Simulation summary

MgCdSi₂As₄ (space group I4̄), +2.4% uniaxial strain along [110], other dimensions held by PBE0-1/3 → calculated smallest direct gap 2.837 eV
Al₂GaAs₃ (space group R3) by r²SCAN → calculated smallest direct gap 1.552 eV
reidite (ZrSiO₄) (space group I4₁/a), +2.4% biaxial strain in the (001) plane, other dimensions held by PBEsol → calculated smallest direct gap 4.081 eV
BaSrO₄ (space group Cmmm), -1% biaxial strain in the (100) plane by HSE06 → calculated smallest direct gap 4.189 eV
Cd5SeTe4 (space group R3m), -1% biaxial strain in the (0001) plane by HSE06 → calculated smallest direct gap 1.218 eV, energy relative to the unstrained cell 1.612 meV/atom, mean in-plane stress, positive in tension -0.765 GPa; vs experiment: unstrained Cd5SeTe4 (alloy, F-43m): band gap 1.43 eV (photoluminescence)
TaNO (space group I4₁md), -1.5% biaxial strain in the (001) plane by HSE06 → calculated smallest direct gap 3.128 eV; vs experiment: unstrained TaNO (C2/m): smallest direct gap 2.59 eV (powder, optical)
NaYSeTe (space group I2₁2₁2₁) by HSEsol → calculated smallest direct gap 3.131 eV
Mo₃WO₁₂ (space group P1) by RS-DDH+SOC → calculated smallest direct gap 3.276 eV
MgZnO₂ (space group P4̄m2), +2% uniaxial strain along [001], other dimensions held by mBJ → calculated smallest direct gap 3.757 eV; vs experiment: MgZnO2 (alloy, P63mc): band gap 4.5 eV (film)
Sr₄S₂BrCl₃ (space group Cm) by HSE06 → calculated smallest direct gap 4.869 eV
chalcopyrite AgGaS₂, +0.75% uniaxial strain along [001] by DD-r2SCANH → calculated smallest direct gap 2.614 eV; vs experiment: unstrained AgGaS2 (chalcopyrite, I-42d): band gap 2.68 eV
K₂GeCl₆ (space group I4/m), +4.5% shear strain between [100] and [001] by SCAN → calculated smallest direct gap 2.406 eV
GeSi₅ (space group P3m1) by HSE03 → calculated smallest direct gap 1.980 eV
wurtzite GaP, +1.5% biaxial strain in the (10-10) plane, other dimensions held by M06-SX → calculated smallest direct gap 2.246 eV; vs experiment: GaP (wurtzite, P63mc): band gap 2.13 eV (nanostructure, 4 K)
In₂AlGaB₂N₆ (space group P1) by SCAN+rVV10 → calculated smallest direct gap 2.252 eV
GaAlB₂Sb₄ (space group Amm2) by HSE06 → calculated smallest direct gap 0.558 eV